When ScAg2Al in Fm-3m, No. 225 is calculated with GGA-PBEsol, the electron-phonon resistivity at 300 K is 18.1 uOhm cm.
We ran GGA-PBEsol on CaCdPb2 in P4/mmm, No. 123 (wavelength: 633, thickness: 10) and found that its minimum principal-axis plasma energy ħω_p,min is 5.50 eV, its reflectance at 633 nm is 66 %, its −ε1/ε2 at 633 nm is 0.75, its lightness in CIE L*a*b* colour space is 85, its red–green coordinate a* is 0.00 and its b* is 1.
We ran GGA-PBEsol on LuRh3 in Pm-3m, No. 221 and found that its density ρ is 13.06 g/cm³ and its density of states at the Fermi energy is 1.06 per eV per atom.
We ran r²SCAN on PaWB2 in Pnma, No. 62 and found that its density ρ is 13.70 g/cm³, its energy above the convex hull of competing phases is 99 meV/atom, its cohesive energy (E_coh) is 7.10 eV/atom and its density of states at the Fermi energy is 0.74 per eV per atom.
When H3OF in Cc is calculated with r2SCAN+rVV10, the ΔHf is -1.34 eV/atom.
We ran optB86b-vdW on PbSbO2I in I4mm, No. 107 and found that its ΔHf is -1.15 eV/atom.
We ran r²SCAN on Sr2Cd2Zn in Immm, No. 71 and found that its ΔHf is -0.27 eV/atom.
We ran r²SCAN on BaAgPb in P-6m2, No. 187 and found that its net magnetization is 0.00 μB per atom.
We ran HSE on FeIn2GaTe4 in C2, No. 5 and found that its calculated energy band gap is 0.49 eV.
When chromic sulfide (Cr2S3) in C2/m, No. 12 is calculated with r2SCAN+rVV10, the net magnetization is 0.00 μB per atom.
When ZnSe in Fm-3m is calculated with r²SCAN, the cell volume per atom is 18.8 A^3/atom. In the lab, ZnSe (F-43m) shows a volume of 22.55 Å³/atom (diffraction).
We ran a learned potential, on a structure that the potential relaxed and DFT didn't on La2RuCuSb4 in P-4m2 and found that its volume after relaxation with a machine-learning interatomic potential instead of DFT is 24.56 A^3/atom, its MLFF formation energy E_form of the MLFF-optimised structure without DFT re-optimisation is -0.731 eV/atom and its ML-potential decomposition energy (negative if stable, structure relaxed by the potential and not by DFT) is 138 meV/atom.
We ran r2SCAN+rVV10 on Rh3SBr7 in P3m1, No. 156 and found that its density ρ is 5.64 g/cm³, its energy above the convex hull of competing phases is 25 meV/atom and its cohesive energy (E_coh) is 3.36 eV/atom.
We ran r²SCAN on 2H-niobium(IV) selenide and found that its density ρ is 5.91 g/cm³, its energy above the convex hull of competing phases is -57 meV/atom, its cohesive energy (E_coh) is 4.84 eV/atom and its density of states at the Fermi energy is 0.29 per eV per atom. Experiment gives NbSe2 (P63/mmc) a density of 6.3 g/cm³ (hexagonal, 298 K).
We ran r²SCAN on Cu2InCrS4 in Pm, No. 6 and found that its cell volume per atom is 17.9 A^3/atom.
We ran r2SCAN+D4 on Li3Ge4Br11 in C2, No. 5 and found that its density ρ is 3.91 g/cm³.
When Pb3MgNb2O9 in Cmmm is calculated with r²SCAN, the net magnetization is 0.00 μB per atom.
When calcium diazide (Ca(N3)2) in C2/m, No. 12 is calculated with r²SCAN, the density ρ is 1.93 g/cm³, the energy above the convex hull of competing phases is 130 meV/atom and the cohesive energy (E_coh) is 4.55 eV/atom. Measurements on Ca(N3)2 (Fddd) find a density of 2.2 g/cm³.
We ran r2SCAN+D4 on bismuth(III) chloride (BiCl3) in Pnnm, No. 58 and found that its cell volume per atom is 30.1 A^3/atom. Experiment gives BiCl3 (Pna21) a volume of 27.58 Å³/atom (diffraction).
When tetragonal CrB in I41/amd is calculated with r²SCAN, the ΔHf is -0.42 eV/atom. Experiment gives CrB (Cmcm) a formation enthalpy of -75.31 kJ/mol, or -0.3903 eV/atom (298 K).
We ran r²SCAN on HgHf(BO3)2 in R-3, No. 148 and found that its elastic shear modulus is 38 GPa and its E-modulus is 106 GPa.
We ran r2SCAN+rVV10 on Sn4Sb3 in Cmmm, No. 65 and found that its density ρ is 6.99 g/cm³, its energy above the convex hull of competing phases is 44 meV/atom, its cohesive energy (E_coh) is 3.15 eV/atom and its density of states at the Fermi energy is 0.49 per eV per atom.
We ran r2SCAN+rVV10 on Sc2RhBr2 in I4/mmm, No. 139 and found that its ΔHf is -1.26 eV/atom.
When UBe16C9 in R-3m, No. 166 is calculated with time-dependent r2SCAN, the TDDFT principal electron energy-loss peak position is 22.6 eV.
When Hg2Sn3S8 in C2/m is calculated with r2SCAN+rVV10, the ΔHf is -0.41 eV/atom.
We ran r²SCAN on Y2Rh5Zn2 in R-3m, No. 166 and found that its net magnetization is 0.00 μB per atom.
When Hg3SO4 in Cm, No. 8 is calculated with r2SCAN+rVV10, the cell volume per atom is 17.5 A^3/atom.
We ran r2SCAN+rVV10 on KNa(BH4)2 in R-3m, No. 166 and found that its density ρ is 1.24 g/cm³, its energy above the convex hull of competing phases is 11 meV/atom and its cohesive energy (E_coh) is 3.19 eV/atom.
We ran r²SCAN on CsTaP2 in I-42d, No. 122 and found that its ΔHf is -0.48 eV/atom.
We ran r2SCAN, of the electrons alone, at long wavelengths on ZnHfF6 in Fm-3m, No. 225 and found that its refractive index is 1.440 and its double refraction is 0.000.
We ran the Bethe-Salpeter equation (on r2SCAN's bands) on Zr2HS3Cl3 in Cm, No. 8 and found that its BSE-calculated electron–hole binding energy of the lowest-lying spin-singlet exciton is 0.933 eV, its energy separation from S1 to the first bright excitonic state is 67 meV, its total oscillator strength of the lowest bright exciton is 0.12 per nm³, its oscillator strength of the first bright exciton along its strongest polarization direction is 0.4 per nm³ and its energy of the lowest singlet exciton relative to the lowest triplet is 119.6 meV.
When LaBiOSe2 in P4/nmm is calculated with r²SCAN, the cell volume per atom is 25.3 A^3/atom.